[HSEsol] RbLiHgCl4 (space group I-4): mean atomic volume = 29.6 A^3/atom
[r²SCAN] Pt3Ga (space group P63/m): enthalpy of formation = -0.41 eV/atom [measured: Pt3Ga (Pm-3m): formation enthalpy -165 kJ/mol, or -0.428 eV/atom (powder, direct synthesis calorimetry at 1373 K)]
[r²SCAN] Pb₂Fe₅O₁₀ (lead iron oxide) (space group No. 12) (remark: the magnetic order is undecided): maximum magnetic moment on an individual atom = 3.82 μ_B, magnetization = 0.27 T, spin polarization ratio at the Fermi energy (absolute value) = 0.0 %, ferromagnetic stabilization energy relative to the lowest competing magnetic order = -213 meV per magnetic atom
[PBE] intermetallic Sm₃Mg₃Ag₂In (space group No. 189) (remark: 4f moments left out): magnetic moment per atom = 0.00 μB/atom